With WC, we obtain for tetragonal NbTaN (P4/nmm) a density of states within about 0.2 eV of the Fermi level of 0.552 states/eV per atom.
Calculations on trigonal ZrHf$_{2}$CN$_{2}$ (P3m1) with DFT (PBEsol) yield a density of states within about 0.2 eV of the Fermi level of 0.272 states/eV per atom, a shear modulus (Hill average) of 181.3 GPa, a Young's modulus (Hill average) of 442.1 GPa, an elastic constant C11 of 497.5 GPa, an elastic constant C12 of 134.5 GPa and an elastic constant C13 of 159.8 GPa.
Calculations on cubic NiW$_{3}$ (Pm-3m) with TPSS yield a density of states within about 0.2 eV of the Fermi level of 0.776 states/eV per atom and a mean Fermi velocity of 5.344 10⁵ m/s.
With DFT (PBEsol), we obtain for WC-type TaN a density of states within about 0.2 eV of the Fermi level of 0.036 states/eV per atom.
With DFT (PBE), we obtain for RhO2 (P42/mnm) (-4.5% biaxial strain in the (110) plane) a density of states within about 0.2 eV of the Fermi level of 0.587 states/eV per atom, an energy relative to the unstrained cell of 91.33 meV/atom and a mean in-plane stress, positive in tension of -33.34 GPa.
Calculations on tetragonal IrSe$_{2}$ (P4$_{2}$/mnm) with DFT (PBE) yield a density of states within about 0.2 eV of the Fermi level of 1.143 states/eV per atom.
With PBE+rVV10L, we obtain for D022 Al$_{3}$Nb (I4/mmm) a density of states within about 0.2 eV of the Fermi level of 0.135 states/eV per atom.
Calculations on TiAl3-type Ga$_{3}$Nb with DFT (PBE) yield a density of states within about 0.2 eV of the Fermi level of 0.165 states/eV per atom and a mean Fermi velocity of 3.373 10⁵ m/s.
Calculations on CsCl-type RuV (under +5.4% shear between [001] and [110]) with r2SCAN meta-GGA yield a density of states within about 0.2 eV of the Fermi level of 1.500 states/eV per atom, a mean Fermi velocity of 3.188 10⁵ m/s, a Drude plasma energy (mean over directions) of 6.032 eV, a resistivity times mean free path, ρλ (mean over directions) of 5.109 10⁻¹⁶ Ω m², an energy relative to the unstrained cell of 13.38 meV/atom and a shear stress of 5.730 GPa.
With r2SCAN meta-GGA, we obtain for AlB2-type TiB$_{2}$ (P6/mmm) a density of states within about 0.2 eV of the Fermi level of 0.123 states/eV per atom.
With DFT-LDA, we obtain for tetragonal CoNiSi$_{2}$ (P4/mmm) a density of states within about 0.2 eV of the Fermi level of 0.515 states/eV per atom and a mean Fermi velocity of 3.995 10⁵ m/s.
With DFT (PBEsol), we obtain for nickeline (NiAs) (P63/mmc) (+1% biaxial strain in the (0001) plane) a density of states within about 0.2 eV of the Fermi level of 0.600 states/eV per atom, a Drude plasma energy (mean over directions) of 6.486 eV, a Drude plasma energy (in the basal plane) of 6.508 eV, a Drude plasma energy (along c) of 6.442 eV, a resistivity times mean free path, ρλ (mean over directions) of 7.968 10⁻¹⁶ Ω m² and a resistivity times mean free path, ρλ (in the basal plane) of 7.952 10⁻¹⁶ Ω m².
Calculations on tetragonal AlNaSi (P4/nmm) with DFT (PBEsol) yield a density of states within about 0.2 eV of the Fermi level of 0.143 states/eV per atom, a Drude plasma energy (mean over directions) of 1.977 eV, a Drude plasma energy (in the basal plane) of 2.405 eV, a resistivity times mean free path, ρλ (mean over directions) of 59.54 10⁻¹⁶ Ω m², a resistivity times mean free path, ρλ (in the basal plane) of 40.99 10⁻¹⁶ Ω m² and a resistivity times mean free path, ρλ (along c) of 629.8 10⁻¹⁶ Ω m².
Calculations on silver subfluoride (Ag$_{2}$F) with AM05 yield a density of states within about 0.2 eV of the Fermi level of 0.123 states/eV per atom.
With DFT (PBEsol), we obtain for tetragonal Ni$_{2}$Si (I4/mmm) (at the lattice parameters of Pt$_{2}$Si) a density of states within about 0.2 eV of the Fermi level of 0.659 states/eV per atom, a mean Fermi velocity of 4.699 10⁵ m/s, a largest spin moment on one atom of 0.000 μB, a Drude plasma energy (mean over directions) of 5.701 eV, a Drude plasma energy (in the basal plane) of 4.883 eV and a Drude plasma energy (along c) of 7.057 eV. In experiments on unstrained Ni2Si (Pnma), the plasma energy is 2.4 eV (optical).
With PW91, we obtain for D022 TiAl3 (I4/mmm) (+2% uniaxial strain along [110]) a density of states within about 0.2 eV of the Fermi level of 0.471 states/eV per atom and a mean Fermi velocity of 4.350 10⁵ m/s.
Calculations on YRu2P2 (I4/mmm) (on the lattice of YRu2Ge2) with DFT-LDA yield a density of states within about 0.2 eV of the Fermi level of 0.394 states/eV per atom.
Calculations on NaTl-type InNa ((001) in-plane biaxial strain of +2.4%) with DFT (PBEsol) yield a density of states within about 0.2 eV of the Fermi level of 0.236 states/eV per atom, a mean Fermi velocity of 7.416 10⁵ m/s, a Drude plasma energy (mean over directions) of 3.777 eV, a Drude plasma energy (in the basal plane) of 3.951 eV, a Drude plasma energy (along c) of 3.402 eV and a resistivity times mean free path, ρλ (mean over directions) of 28.42 10⁻¹⁶ Ω m².
Calculations on ZrTaC2 (P4/mmm) with DFT (PBEsol) yield a density of states within about 0.2 eV of the Fermi level of 0.285 states/eV per atom, a mean Fermi velocity of 7.496 10⁵ m/s, a shear modulus (Hill average) of 212.2 GPa, a Young's modulus (Hill average) of 511.4 GPa, an elastic constant C11 of 549.7 GPa and an elastic constant C12 of 198.4 GPa.
Calculations on tetragonal Ge$_{3}$C (P-4m2) with r2SCAN meta-GGA yield a density of states within about 0.2 eV of the Fermi level of 0.060 states/eV per atom.
With DFT-LDA, we obtain for IrO2 (P42/mnm) a density of states within about 0.2 eV of the Fermi level of 0.491 states/eV per atom.
Calculations on AuCu3-type Sn$_{3}$Y with DFT (PBE) (remark: doubtful) yield a density of states within about 0.2 eV of the Fermi level of 0.507 states/eV per atom.
Calculations on TaAl2 (I4/mmm) with DFT (PBEsol) yield a density of states within about 0.2 eV of the Fermi level of 0.664 states/eV per atom and a mean Fermi velocity of 5.268 10⁵ m/s.
With r2SCAN meta-GGA, we obtain for Al ((110) in-plane biaxial strain of -0.5%) a density of states within about 0.2 eV of the Fermi level of 0.365 states/eV per atom, a mean Fermi velocity of 14.93 10⁵ m/s, a Drude plasma energy (mean over directions) of 12.38 eV and a resistivity times mean free path, ρλ (mean over directions) of 5.302 10⁻¹⁶ Ω m². When unstrained Al (Fm-3m) is measured, the plasma energy is 12.5 eV (Drude fit to optical data) and the product of resistivity and mean free path is 7.6 10⁻¹⁶ Ω m² (single crystal, by Fuchs' model, residual resistivity against thickness).
With BLYP, we obtain for cubic HgY (Pm-3m) a density of states within about 0.2 eV of the Fermi level of 1.138 states/eV per atom and a mean Fermi velocity of 3.143 10⁵ m/s.
With PW91, we obtain for hexagonal MoHfN$_{2}$ (P-6m2) (at the lattice parameters of HfNbN$_{2}$) a density of states within about 0.2 eV of the Fermi level of 0.635 states/eV per atom and a mean Fermi velocity of 2.912 10⁵ m/s.
With DFT (PBE), we obtain for NiAs-type BiPt a density of states within about 0.2 eV of the Fermi level of 0.484 states/eV per atom and a mean Fermi velocity of 8.690 10⁵ m/s.
Calculations on tetragonal NiRuSi$_{2}$ (P4/mmm) with DFT-LDA yield a density of states within about 0.2 eV of the Fermi level of 0.346 states/eV per atom and a mean Fermi velocity of 4.764 10⁵ m/s.
Calculations on kotulskite (PdTe) (P6$_{3}$/mmc) with DFT (PBEsol) yield a density of states within about 0.2 eV of the Fermi level of 0.532 states/eV per atom, a Drude plasma energy (mean over directions) of 5.930 eV, a Drude plasma energy (in the basal plane) of 5.408 eV, a Drude plasma energy (along c) of 6.855 eV, a resistivity times mean free path, ρλ (mean over directions) of 9.390 10⁻¹⁶ Ω m² and a resistivity times mean free path, ρλ (in the basal plane) of 11.66 10⁻¹⁶ Ω m².
With DFT (PBEsol), we obtain for trigonal In$_{3}$Pt$_{2}$ (P-3m1) a density of states within about 0.2 eV of the Fermi level of 0.234 states/eV per atom, a Drude plasma energy (mean over directions) of 5.250 eV, a Drude plasma energy (in the basal plane) of 5.735 eV, a Drude plasma energy (along c) of 4.114 eV, a resistivity times mean free path, ρλ (mean over directions) of 18.28 10⁻¹⁶ Ω m² and a resistivity times mean free path, ρλ (in the basal plane) of 15.57 10⁻¹⁶ Ω m².
Calculations on blue gold (In$_{2}$Au) with PW91 yield a density of states within about 0.2 eV of the Fermi level of 0.348 states/eV per atom and a mean Fermi velocity of 11.33 10⁵ m/s.
Calculations on tetragonal RuNi (P4/mmm) with r2SCAN meta-GGA yield a density of states within about 0.2 eV of the Fermi level of 1.237 states/eV per atom, a mean Fermi velocity of 4.031 10⁵ m/s, a Drude plasma energy (mean over directions) of 7.617 eV, a Drude plasma energy (in the basal plane) of 7.779 eV, a Drude plasma energy (along c) of 7.283 eV and a resistivity times mean free path, ρλ (mean over directions) of 4.484 10⁻¹⁶ Ω m².